Simulation summary

At the PBE level, the As_Te defect (site 2 of 4) in HgCd₃Te₄ (R3m) (doped with 25% arsenic) shows a theoretical highest occupied to lowest unoccupied eigenvalue gap of 0.000 eV. Experimentally, InCuTe2 (I-42d) has a formation enthalpy of -107.1 kJ/mol. According to r²SCAN+D3(BJ), InCuTe₂ (P4̄m2) (remark: doubtful: it includes the strain energy of another functional's geometry) has a formation energy per atom of -0.18 eV per atom. According to rev-vdW-DF2, WMo3Se3Te5 (P3m1) has a cell length a of 3.446 angstrom and a unit-cell edge length c of 27.38 angstrom. At the r²SCAN+rVV10 level, the (112̄0) surface of AlAgAu (R3m) (film 5.9 angstroms in thickness) (remark: doubtful: it includes the strain energy of another functional's geometry) shows a surface energy per unit area of 1.22 J/m^2. According to r2SCAN, the (001) surface of NiPdSi₂ (P2₁/m) (film 11.7 angstroms in thickness) has an average DOS within approximately ±0.2 eV of the Fermi level of 0.378 states/eV per atom. According to PBEsol, the Si_B defect in BAl₃As₄ (Amm2) (1 out of 4) has a ΔE_sub of -0.82 eV. At the PBE level, PbInPtNa (F4̄3m) shows an average DOS within approximately ±0.2 eV of the Fermi level of 0.338 states/eV per atom and an average band velocity magnitude at EF of 8.810 10⁵ m/s. In the lab, LaSe (Fm-3m) shows a volume of 27.82 Å³/atom (diffraction). At the PET-OMAD-S (machine-learned potential) level, rock-salt LaSe (Fm-3m) shows an atomic volume of 27.3 A^3/atom. According to MACE-MPA-0 (machine-learned potential), Ta₄ZrC₅ (Immm) has a minimum optical phonon frequency ω_min at the Γ point (imaginary modes negative) of 90.28 cm^-1. According to PBE, the (112̄0) surface of SnGe₄C (P3m1) (film 7.7 angstroms in thickness) has a work function of 4.09 eV. According to revTPSS, PtNi₇GeSi₃ (Pm) (remark: doubtful: it includes the strain energy of another functional's geometry) has a ΔH_mix relative to Ni₈GeSi₃ (Pm) and Pt₈GeSi₃ (Pm) of 9.544 meV atom⁻¹. At the PBE level, the B_C defect (site 3 of 6) in TaSi₅C₆ (P3m1) (1 out of 24) shows an average DOS within approximately ±0.4 eV of the Fermi level of 0.207 states/eV per atom.